First-principles data

Calculations on hexagonal AuCuIn$_{2}$O$_{4}$ (P$\bar{6}$m2, hexagonal) (external pressure of 4 GPa) with LDA yield a volume per atom of 13.4 Å³ per atom.
With PET-OMat-S (machine-learned potential), we obtain for MgGeP2 (P-4m2) a volume per atom of 22.5 Å³ per atom.
With HSE06, we obtain for tetragonal V$_{2}$Ru$_{3}$Zn (P4/mmm, tetragonal) (uniaxial [001] strain of -2.4%) a volume per atom of 13.1 Å³ per atom.
Calculations on tetragonal Y$_{4}$Ga$_{2}$O (I4/mmm, tetragonal) with HSE06 yield a volume per atom of 23.2 Å³ per atom.
Calculations on rhombohedral AgZnSH (R$\bar{3}$m, rhombohedral) with PET-MAD-S 1.6 (machine-learned potential) yield a volume per atom of 15.4 Å³ per atom.
Calculations on AlGa3SbAs3 (Pm) with r²SCAN yield a volume per atom of 24.2 Å³ per atom.
Calculations on tetragonal gallium(III) nitride (P4$_{2}$/mnm, tetragonal) with PBEsol yield a volume per atom of 11.9 Å³ per atom. In the lab, GaN (P63mc) shows a volume of 11.52 Å³/atom (diffraction).
With PET-OMAD-S (machine-learned potential), we obtain for tetragonal TaSiGe (P4/nmm, tetragonal) a volume per atom of 15.8 Å³ per atom.